[GGA-PBEsol] layered hexagonal (held flat) ZnO with Be on 41.7% of the cation sites, stress-free, one quasi-random Zn28Be20O48 cell (remark: not checked against measurements): a = 3.076 Å, unit-cell dimension along the c axis = 4.836 Å
[LDA] anatase TiO2 with 2 Y for Ti and 1 O vacancy in 12 formula units, lowest arrangement found, stress-free, space group P1, the ideal anatase cell's axes a ≤ b (remark: not checked against measurements): lattice constant a = 3.760 Å, unit-cell dimension b = 3.811 Å, length of lattice vector c = 9.948 Å, formula-unit volume = 35.63 Å3, maximum lattice angle deviation from 90° = 0.5 degrees
[HSE] wurtzite GaN with Mg on 25% of the cation sites and Mo on 8.33% of the cation sites, stress-free, one quasi-random Ga32Mg12Mo4N48 cell (remark: not checked against measurements): a = 3.258 Å, unit-cell dimension along the c axis = 5.217 Å
[r²SCAN] magnesium- and molybdenum-codoped wurtzite AlN, with 12.5% and 4.17% of cation sites occupied, respectively, stress-free, one quasi-random Al40Mg6Mo2N48 cell (remark: not checked against measurements): a = 3.160 Å, unit-cell dimension along the c axis = 5.001 Å
[r²SCAN] random wurtzite Al0.833Y0.167N alloy: a = 3.227 Å, lattice constant c = 5.089 Å, Al-N bond length (average) = 1.914 Å, N-Y bond length (average) = 2.205 Å
[r2SCAN+rVV10] rock-salt AlN doped with 8.33 at.% Sc (cation basis), stress-free, one quasi-random Al44Sc4N48 cell: a = 4.081 Å
[r²SCAN] La–Ce co-doped polar o-phase Hf0.5Zr0.5O2 (Pca2_1) with La on 12.5% and Ce on 6.25% of cation sites, compensated by vacancies on 3.12% of O sites, stress-free, one quasi-random Hf13Zr13La4Ce2O62 cell (remark: not checked against measurements; the polar phase is strongly distorted): a = 5.295 Å, cell length b = 5.181 Å, unit-cell dimension along the c axis = 5.186 Å
[RPBE] Na2CdPb in F-43m: lattice constant a = 7.659 Å [measured: a = 7.39 Å (diffraction)]